CuPt-ordered InP0.5As0.5
functional: PBE+D3(BJ)
remark: without LO-TO splitting
maximum zone-center phonon frequency (no LO-TO splitting): 303 cm-1

vanadium telluride (V2Te3) [R-3, rhombohedral], biaxial ε_∥ = -1%, (0001) plane
functional: LDA
magnetic moment per atom: 0.74 μB per atom

ordered Ge0.2Si0.8C [I-4m2, tetragonal], +1.2% strain applied along the [110] axis
functional: LDA
V/N: 10.4 Å³/atom

MgRbHBr2 [Pmmm, orthorhombic]
functional: MACE-MPA-0 (machine-learned potential)
V/N: 25.2 Å³/atom

potassium chromium hydride (KCrH3) [Pm-3m, cubic]
functional: LDA (VWN)
magnetic moment per atom: 0.80 μB per atom

ordered InSe0.75S0.25 [P3m1, trigonal]
functional: r2SCAN
conduction-band effective mass: 0.12 m_0

ordered AlSe0.625S0.375 [P3m1, trigonal]
functional: PBEsol+D3
harmonic average of the effective mass of holes over crystal directions: 0.472 m_0

magnesium zinc oxide (MgZn2O3) [Cmc2_1, orthorhombic]
functional: HSE06@PBE
theoretical energy band gap: 3.45 eV
measured: MgZn2O3 (alloy, P63mc): band gap = 3.99 eV (film, optical transmission)

LiBSiS4 [I-4, tetragonal]
functional: PBEsol
remark: without LO-TO splitting
maximum zone-center phonon frequency (no LO-TO splitting): 662 cm-1

calcium titanium oxide (CaTiO3) [Pm-3m, cubic], cell parameters taken from PbTiO3
functional: PBE
theoretical minimum direct band gap: 2.259 eV
measured: unstrained CaTiO3 (orthorhombic perovskite, Pnma): smallest direct gap = 3.5 eV (Gamma-Gamma, approximate)

potassium zinc antimonide (K4ZnSb2) [C222_1, orthorhombic]
functional: PBEsol
remark: doubtful
harmonic average of the effective mass of holes over crystal directions: 1.017 m_0

Li4CoAuIn2 [R3m]
functional: RPBE
remark: doubtful: it includes the strain energy of another functional's geometry
heat of formation: -0.20 eV per atom